DFT results

LaCuSi (space group P63/mmc) | r2SCAN | cell volume per atom 21.5 Å^3/atom; vs lab value: volume 21.41 Å³/atom (diffraction)
LaRh$_2$In$_5$ (space group Immm) | r2SCAN | average atomic basin volume of lanthanum from Bader analysis 25.3 Å^3 | average atomic basin volume of rhodium from Bader analysis 22.8 Å^3 | average atomic basin volume of indium from Bader analysis 22.0 Å^3
ordered Mg$_{0.25}$Zn$_{0.75}$Zr (space group P4/mmm) | r2SCAN | formation enthalpy -0.20 eV per atom
NbCu$_2$ (space group P6/mmm) | r2SCAN | NN Cu–Cu separation 2.46 Å | NN Nb–Nb separation 2.58 Å
Li$_3$CoMnO$_5$ (space group C2/m) | r²SCAN+U | energy above the convex hull 18 meV/atom | density 4.39 g/cm^3
AgRh2S4 (space group Fd-3m) | r2SCAN | formation enthalpy -0.49 eV per atom
NaTlNpCl$_6$ (space group P$\bar{3}$1c) | r²SCAN+rVV10 | CBM effective mass 29.00 mₑ
V$_2$RuB$_2$ (space group Cmmm) | r2SCAN | interband part of Im ε(ω) at a photon energy of 0.5 eV 43 | interband part of Im ε(ω) at a photon energy of 0.75 eV 38 | interband part of Im ε(ω) at a photon energy of 1 eV 36 | interband part of Im ε(ω) at a photon energy of 1.25 eV 36 | interband part of Im ε(ω) at a photon energy of 1.5 eV 30 | interband part of Im ε(ω) at a photon energy of 2 eV 28
rhombohedral Li₁₂PuN₆ (space group No. 148) | r2SCAN | magnetization M 0.00 μ_B/atom
C$_{28}$H$_{22}$Cl$_2$N$_2$ (space group P$\bar{1}$) | r²SCAN+rVV10 | energy above the convex hull 204 meV/atom | cohesive energy 5.21 eV per atom | density 1.45 g/cm^3
TaRhAu2 (space group I-4m2) | r2SCAN | lightness (L*) 78 | CIELAB a* (+ red, − green) -3 | CIELAB yellow-blue coordinate b* 2 | CIE 1976 a,b chroma 3
LiTlSrBr$_4$ (space group P2$_1$/m) | HSE06 | computed band gap 4.91 eV